formula; symmetry; case; measured; theory; remark; result
GaInO3; R32; -1.5% uniaxial strain along [0001]; -; DFT-r2SCAN; -; "lattice constant a 5.300 Å; lattice constant c 13.72 Å; density 6.939 g/cm³; mean distance to the nearest neighbour 2.026 Å; shortest distance from In to its first shell of neighbours 2.088 Å; longest distance from In to its first shell of neighbours 2.276 Å"
Hf3ZrO8; P-42m; -3% uniaxial strain along [001]; -; DFT-r2SCAN; doubtful: two programs disagree under PBEsol; "lattice constant a 5.085 Å; density 9.592 g/cm³; mean distance to the nearest neighbour 2.070 Å; shortest distance from Zr to its first shell of neighbours 2.096 Å; longest distance from Zr to its first shell of neighbours 2.096 Å; mean transverse strain 0.352 %"
ZrMoN2; P-3m1, #164; at p = 5 GPa; -; DFT-PBEsol; -; "lattice constant a 2.916 Å; lattice constant c 5.785 Å; density 8.389 g/cm³; mean distance to the nearest neighbour 2.194 Å; shortest distance from N to its first shell of neighbours 2.167 Å; longest distance from N to its first shell of neighbours 2.274 Å"
Ge7C; P3m1, #156; -; -; DFT-r2SCAN; -; "lattice constant a 3.826 Å; lattice constant c 12.69 Å; density 5.372 g/cm³; mean distance to the nearest neighbour 2.282 Å"
TaW3S8; Pmm2, #25; -; -; r²SCAN+D3(BJ); -; "lattice constant a 3.210 Å; lattice constant b 12.27 Å; lattice constant c 5.566 Å; density 7.494 g/cm³; mean distance to the nearest neighbour 2.413 Å; shortest distance from S to its first shell of neighbours 2.407 Å"
LiCoInF6; P321, #150; -; -; PBE+U; -; "lattice constant a 9.093 Å; lattice constant c 4.671 Å"
GaAl2N2As; I-4m2, #119; -; -; DFT (LDA); -; "lattice constant a 3.374 Å; lattice constant c 14.54 Å; density 4.547 g/cm³; mean distance to the nearest neighbour 2.016 Å"
Fe3NiN; Pm-3m; -; a = 3.79 Å (cubic antiperovskite); DFT-PBE; -; "lattice constant a 3.775 Å; density 7.413 g/cm³; mean distance to the nearest neighbour 2.044 Å"
In2PBr; P-6m2, #187; -; -; rev-vdW-DF2; -; "lattice constant a 4.185 Å; lattice constant c 18.79 Å; density 3.968 g/cm³; mean distance to the nearest neighbour 2.730 Å"
InGaNAs; R3m, #160; (11-20) plane strained biaxially by +2%; -; DFT-PBEsol; -; "lattice constant a 3.638 Å; lattice constant c 20.24 Å; density 6.014 g/cm³; mean distance to the nearest neighbour 2.238 Å; shortest distance from N to its first shell of neighbours 2.102 Å; longest distance from N to its first shell of neighbours 2.184 Å"
CaMg4Y; P-6m2; -0.8% biaxial strain in the (0001) plane; -; DFT-PBEsol; -; "lattice constant a 6.045 Å; lattice constant c 9.866 Å; density 2.406 g/cm³; mean distance to the nearest neighbour 3.157 Å; shortest distance from Y to its first shell of neighbours 3.511 Å; longest distance from Y to its first shell of neighbours 3.715 Å"
TiW; Cmmm; +3% biaxial strain in the (010) plane; -; DFT-PBE; -; "lattice constant a 3.268 Å; lattice constant b 4.415 Å; lattice constant c 4.619 Å; density 11.55 g/cm³; mean distance to the nearest neighbour 2.746 Å; shortest distance from W to its first shell of neighbours 2.746 Å"
HfSnSe2S2; -; two-dimensional structure; -; DFT-PBE; -; "lattice constant a 3.718 Å; lattice constant b 6.608 Å; mean distance to the nearest neighbour 2.586 Å; height between the outermost atoms 3.087 Å; shortest distance from Hf to its first shell of neighbours 2.498 Å; longest distance from Hf to its first shell of neighbours 2.775 Å"
Ba2PbSn3O9; P4/mmm, #123; at p = 2.5 GPa; -; DFT-r2SCAN; -; "lattice constant a 4.098 Å; lattice constant c 12.29 Å; density 7.904 g/cm³; mean distance to the nearest neighbour 2.213 Å; shortest distance from Ba to its first shell of neighbours 2.898 Å; longest distance from Ba to its first shell of neighbours 2.910 Å"
monoclinic Gd2O3; C2/m; -1.2% biaxial strain in the (001) plane; "Gd2O3 (C2/m): a = 14.06, b = 3.572, c = 8.75 Å (powder X-ray diffraction, on the paper's own axes); unstrained Gd2O3 (monoclinic, C2/m): density = 8.298 g/cm³"; DFT-PBEsol; -; "lattice constant a 13.83 Å; lattice constant b 3.500 Å; lattice constant c 8.747 Å; density 8.645 g/cm³; mean distance to the nearest neighbour 2.251 Å; shortest distance from Gd to its first shell of neighbours 2.200 Å"
Nd2CuO4; I4/mmm; +1.5% uniaxial strain along [001]; "unstrained Nd2CuO4 (tetragonal T' structure, I4/mmm): a = 3.944, c = 12.169 Å (single crystal, neutron diffraction); unstrained Nd2CuO4 (tetragonal, I4/mmm): density = 7.3 g/cm³"; DFT (LDA); -; "lattice constant a 3.846 Å; lattice constant c 11.78 Å; density 7.932 g/cm³; mean distance to the nearest neighbour 2.129 Å; shortest distance from Cu to its first shell of neighbours 1.923 Å; longest distance from Cu to its first shell of neighbours 1.923 Å"
Sc2AlN3; I4/mmm; -2.4% biaxial strain in the (110) plane; -; DFT-PBE; -; "lattice constant a 3.114 Å; lattice constant c 12.76 Å; density 4.271 g/cm³; mean distance to the nearest neighbour 2.059 Å; shortest distance from Al to its first shell of neighbours 2.034 Å; longest distance from Al to its first shell of neighbours 2.246 Å"
Mg5Zn3O8; R3m, #160; (0001) plane strained biaxially by +1%; -; DFT-PBE; -; "lattice constant a 3.042 Å; lattice constant c 60.07 Å; density 4.611 g/cm³; mean distance to the nearest neighbour 2.148 Å; shortest distance from O to its first shell of neighbours 2.118 Å; longest distance from O to its first shell of neighbours 2.213 Å"
Sc2Ni2N3Cl3; P-6m2, #187; -; -; DFT-PBE; -; "lattice constant a 3.548 Å; lattice constant c 13.98 Å; density 3.874 g/cm³; mean distance to the nearest neighbour 2.149 Å"
AgPb4O4Cl; P4/n, #85; (001) plane strained biaxially by -2.25%; unstrained AgPb4O4Cl (P4/n): a = 8.197, c = 6.257 Å (diffraction); rev-vdW-DF2; -; "lattice constant a 8.067 Å; lattice constant c 6.368 Å; density 8.303 g/cm³; mean distance to the nearest neighbour 2.288 Å; shortest distance from Pb to its first shell of neighbours 2.231 Å; longest distance from Pb to its first shell of neighbours 2.291 Å"
monoclinic CoGe; -; -; a = 11.65, b = 3.807, c = 4.945 Å (on the paper's own axes), density = 8.24 g/cm³ (Ni3Sn4 type, pycnometric); DFT (LDA); -; "lattice constant a 11.44 Å; lattice constant b 3.672 Å; lattice constant c 4.821 Å; density 8.753 g/cm³; mean distance to the nearest neighbour 2.342 Å; β of the conventional cell 99.49 °"
Zr3GeO8; Immm; -; -; DFT-PBE; -; "lattice constant a 6.387 Å; lattice constant b 6.788 Å; lattice constant c 6.789 Å; density 5.352 g/cm³; mean distance to the nearest neighbour 2.003 Å; shortest distance from Zr to its first shell of neighbours 2.058 Å"
Ba3SrNb2O9; P6_3/mmc, #194; -; a = 6.064, c = 15.38 Å (diffraction); DFT-PBEsol; -; "lattice constant a 5.988 Å; lattice constant c 15.86 Å; density 5.592 g/cm³; mean distance to the nearest neighbour 2.152 Å; shortest distance from O to its first shell of neighbours 1.876 Å; longest distance from O to its first shell of neighbours 2.153 Å"
InGa2N3; R3, #146; (0001) plane strained biaxially by +1.2%; -; DFT-PBE; -; "lattice constant a 5.856 Å; lattice constant c 16.20 Å; density 6.135 g/cm³; mean distance to the nearest neighbour 2.009 Å; shortest distance from Ga to its first shell of neighbours 1.953 Å; longest distance from Ga to its first shell of neighbours 2.061 Å"
BaTiO3; C222_1, #20; under uniaxial strain of +0.5% in the [001] direction; unstrained BaTiO3 (perovskite, P4mm): density = 6 g/cm³ (approximate); DFT-PBE; -; "lattice constant a 5.849 Å; lattice constant b 9.998 Å; lattice constant c 14.21 Å; density 5.591 g/cm³; mean distance to the nearest neighbour 2.085 Å; shortest distance from O to its first shell of neighbours 1.856 Å"
tetragonal ZrAl3; -; at p = 10 GPa; "ZrAl3 (tetragonal, I4/mmm) at ambient pressure: density = 4.1 g/cm³; ZrAl3 (ZrAl3 type (D0_23), I4/mmm) at ambient pressure: a = 4.01, c = 17.29 Å"; DFT-r2SCAN; -; "lattice constant a 3.900 Å; lattice constant c 16.74 Å; density 4.491 g/cm³; mean distance to the nearest neighbour 2.758 Å; shortest distance from Zr to its first shell of neighbours 2.759 Å; longest distance from Zr to its first shell of neighbours 2.935 Å"
TaCr2; P63/mmc; +1.2% biaxial strain in the (11-20) plane; "unstrained TaCr2 (C14, P63/mmc): density = 11.2 g/cm³; unstrained TaCr2 (MgZn2 type (C14), P63/mmc): a = 4.932, c = 8.082 Å"; DFT-PBE; -; "lattice constant a 4.920 Å; lattice constant c 8.140 Å; density 11.22 g/cm³; mean distance to the nearest neighbour 2.556 Å; shortest distance from Ta to its first shell of neighbours 2.847 Å; longest distance from Ta to its first shell of neighbours 3.089 Å"
PbBr2; Pnma, #62; under uniaxial strain of -2% in the [100] direction; unstrained PbBr2 (orthorhombic, Pnma): density = 6.69 g/cm³ (298 K); rev-vdW-DF2; -; "lattice constant a 7.389 Å; lattice constant b 4.494 Å; lattice constant c 12.99 Å; density 5.650 g/cm³; mean distance to the nearest neighbour 3.041 Å; shortest distance from Pb to its first shell of neighbours 3.041 Å"
CaAl2HfO6; Imm2; -; -; DFT-PBEsol; -; "lattice constant a 5.209 Å; lattice constant b 7.395 Å; lattice constant c 5.129 Å; density 6.194 g/cm³; mean distance to the nearest neighbour 1.933 Å; shortest distance from Hf to its first shell of neighbours 2.049 Å"
fluorite-type CoSi2; Fm-3m, #225; -; a = 5.365 Å, density = 4.9 g/cm³ (300 K); DFT-r2SCAN; -; "lattice constant a 5.313 Å; density 5.097 g/cm³; mean distance to the nearest neighbour 2.301 Å; shortest distance from Co to its first shell of neighbours 2.301 Å; longest distance from Co to its first shell of neighbours 2.301 Å"
MoP; P-6m2, #187; -; a = 3.23, c = 3.2 Å (WC type), density = 7.5 g/cm³; DFT-PBEsol; -; "lattice constant a 3.210 Å; lattice constant c 3.175 Å; density 7.441 g/cm³; mean distance to the nearest neighbour 2.440 Å; shortest distance from Mo to another atom 2.440 Å"
AlBNP; Pmm2; -; -; DFT-PBEsol; -; "lattice constant a 2.748 Å; lattice constant b 3.388 Å; lattice constant c 4.771 Å; density 3.094 g/cm³; mean distance to the nearest neighbour 1.787 Å"